crystal & theory & volume [Å³ per atom] & experimental value \\
\hline
lonsdaleite-type Sn & PET-MAD-S 1.6 (machine-learned potential) & 35.5 & Sn (I41/amd): volume = 27.05 Å³/atom (diffraction) \\